Crystal  Space group  Case  Theory  Mean atomic volume [A^3/atom]  measured
NbO8TiW2  Pmmm  -  PBEsol  11  -
C2HfSi  P3m1  -  PET-OMat-S (machine-learned potential)  13  -
ordered Cd0.5Hg0.5Se  P3m1  -2.4% uniaxial strain along [1-100]  PBE  30  -
CrVO4-type PVO4  Cmcm  -2.25% biaxial strain in the (001) plane  PET-OMat-S (machine-learned potential)  11  unstrained PVO4 (Cmcm): volume = 10.65 Å³/atom (diffraction)
Al8C3Si3  Cm  -  PBE  16  -
A15 AlNb3  -  -  WC  17  -
4H diamond (C)  P63/mmc  -  Tersoff (force field)  6  C (Fd-3m): volume = 5.67 Å³/atom (293 K, diffraction)
STeW  R3m  at 4 GPa  PET-OMat-S+D3(BJ) (machine-learned potential)  19  -
ordered Ge0.625Si0.375  P3m1  +3% biaxial strain in the (0001) plane  PET-OMat-S (machine-learned potential)  24  -
AsIn2N  R3m  -  MACE-MPA-0 (machine-learned potential)  22  -
BiLi3S3  R3c  -  r²SCAN  20  -
SnWS3Se  P3m1  -1% biaxial strain in the (0001) plane  PBE+D3(BJ)  20  -
CoNi2P5Y2  Ibam  -  PBE  15  -
Td-IrTaTe4  -  -1% biaxial strain in the (001) plane  PBE+D3(BJ)  25  -
diamond cubic Si  Fd-3m  -  r²SCAN  20  volume = 20.02 Å³/atom (298 K, diffraction)
AlLaNbO6Pb  I-4m2  -  PBE  12  -
RbS4I  F-43m  -  PBE  38  -
O6PbSrTi2  P4/mmm  -  PBE  12  -
rhombohedral GaLaO3  R-3c  -  PBEsol  12  volume = 11.91 Å³/atom (diffraction)
ordered Hf0.25Ti0.75O2  Immm  +1.2% biaxial strain in the (001) plane  r²SCAN  11  -
rutile O2Ti  -  at 4.5 GPa  PBE  10  O2Ti (P42/mnm) at ambient pressure: volume = 10.39 Å³/atom (300 K, diffraction)
AlAsGaN  P3m1  +2% biaxial strain in the (0001) plane  PBE  18  -
La2LuO6Y  P3m1  -  SCAN  15  -
ordered In0.5Ga0.5Se0.5Te0.5  R3m  +2.4% biaxial strain in the (0001) plane  RPBE+D3  32  -